{"formula": "cubic boron nitride(110) slab", "case": "t_film = 8.9 Å", "expt.": "BN (cubic, F-43m): electron affinity -0.3 eV", "xc": "PBEsol", "electron affinity χ [eV]": 4.47}
{"formula": "TiMo₃N₄", "sg": "P6̄m2", "case": "neutral missing Ti atom, 32-atom simulation cell, +1.5% equibiaxial strain parallel to (0001)", "xc": "PBE", "average outward breathing displacement of the defect's nearest neighbours [Å]": 0.087, "maximum displacement of a host atom from its unrelaxed position [Å]": 0.194}
{"formula": "In2Ga2S3Se", "sg": "P3m1", "case": "Hg substituting for In (next to 1 In and 3 Se), under +1.5% of biaxial strain in the (0001) plane, 1 in 8", "xc": "PBE+D3", "remark": "doubtful", "total spin moment per cell [μ_B]": 0.207, "highest spin moment of any atom [μ_B]": 0.015}
{"formula": "W₄CrN₅", "sg": "Amm2", "case": "O incorporated on the N sublattice (site 3 of 5), O doping level: 20%", "xc": "r2SCAN", "density of states within about 0.4 eV of the Fermi energy [states/eV per atom]": 0.405, "spin polarisation near the Fermi level [%]": 17.05, "total spin moment per cell [μ_B]": 3.496}
{"formula": "AgCuGeSe₃(010) slab", "sg": "Cm", "case": "t_film = 4.1 Å", "xc": "PBE", "valence band maximum below the vacuum level [eV]": 4.99}
{"formula": "ZrTiSi₄", "sg": "Amm2", "case": "Sc incorporated on the Zr sublattice, Sc doping level: 11.1%", "xc": "PBE", "cell parameter a [Å]": 3.625, "cell length b [Å]": 3.624, "unit-cell parameter c [Å]": 14.24, "average distance from the dopant site to its 10 nearest neighbors [Å]": 2.796, "volume change per atom [%]": -0.037}
{"formula": "B3 aluminium arsenide(110) slab", "case": "t_film = 4.1 Å", "expt.": "AlAs (F-43m): ionisation energy 6 eV", "xc": "PBE", "valence band maximum below the vacuum level [eV]": 5.63}
{"formula": "ScAgP2S6", "sg": "P-31c", "expt.": "volume 21.28 Å³/atom (diffraction)", "xc": "rev-vdW-DF2", "mean atomic volume [Å3/atom]": 21.0}
{"formula": "HgGeSe₂(100) slab", "sg": "Pmn2₁", "case": "t_film = 9.8 Å", "xc": "HSE06", "electron affinity χ [eV]": 4.94}
{"formula": "Ba2CuO3", "sg": "Immm", "case": "(001) surface, 19.4 Å film", "xc": "r2SCAN", "remark": "doubtful", "density of states within about 0.2 eV of the Fermi energy [states/eV per atom]": 0.113}
{"formula": "Pb₅S₄Se(112̄0) slab", "sg": "R3̄m", "case": "t_film = 8.4 Å", "xc": "PBE", "electron affinity χ [eV]": 3.32}
{"formula": "CaMgH4", "sg": "I41md", "xc": "AM05", "directionally averaged hole effective mass (harmonic mean) [m_e]": 1.216}
{"formula": "In6SbAs2P3", "sg": "P31m", "xc": "PBE+D3", "remark": "doubtful: it includes the strain energy of another functional's geometry", "mixing enthalpy with respect to P3m1 In₂AsP and P3m1 In₂SbP [meV atom⁻¹]": -1.056}
{"formula": "Sc4AlN5", "sg": "C2/m", "xc": "PBEsol", "shortest interatomic distance [Å]": 2.131}
{"formula": "Al₇PAs₆", "sg": "Cm", "case": "Cd incorporated on the Al sublattice (site 1 of 4), sublattice concentration 1/14", "xc": "MACE-MPA-0+D3(BJ) (machine-learned potential)", "substitutional energy [eV]": 1.34}
{"formula": "Nb3WO8", "sg": "C2/m", "xc": "PBEsol", "density of states within about 0.4 eV of the Fermi energy [states/eV per atom]": 0.446}
{"formula": "rhombohedral dibismuth tritelluride", "sg": "R3̄m", "case": "2D form, 2-layer-thick film", "expt.": "Bi2Te3 (R-3m): electron affinity 5.2 eV", "xc": "r2SCAN+D3(BJ)", "electron affinity χ [eV]": 4.38}
{"formula": "Sc2Ni2In", "sg": "P4/mbm", "case": "(100) surface, 10.6 Å film", "xc": "r2SCAN", "workfunction [eV]": 3.26}
{"formula": "CaAgNiP₂(100) slab", "sg": "I4̄m2", "case": "t_film = 6.1 Å", "xc": "PBE", "calculated bandgap [eV]": 0.00}
{"formula": "B2 NiMn", "sg": "Pm-3m", "case": "Pt substituting for Ni, 25% Pt", "xc": "PBE", "density of states within about 0.4 eV of the Fermi energy [states/eV per atom]": 0.719, "spin polarisation near the Fermi level [%]": -37.50, "total spin moment per cell [μ_B]": 17.49, "highest spin moment of any atom [μ_B]": 3.528}
{"formula": "rock-salt silver monochloride", "case": "neutral missing Ag atom, 32-atom simulation cell, Ag-rich chemical potentials", "xc": "MACE-MPA-0+D3(BJ) (machine-learned potential)", "formation enthalpy [eV]": 0.20}
{"formula": "TaMn₂Al(110) slab", "sg": "Fm3̄m", "case": "t_film = 4.2 Å", "xc": "PBEsol", "density of states within about 0.2 eV of the Fermi energy [states/eV per atom]": 0.812, "spin polarisation near the Fermi level [%]": -32.86, "highest spin moment of any atom [μ_B]": 1.925}
{"formula": "Tl₃As₅O₉", "sg": "P31m", "case": "2D form, 2-layer-thick film", "xc": "rev-vdW-DF2", "calculated bandgap [eV]": 0.00}
{"formula": "NiAgCu₂", "sg": "P2₁/m", "xc": "MACE-MPA-0 (machine-learned potential)", "softest optical mode frequency at q = 0 (negative if unstable) [1/cm]": 61.68}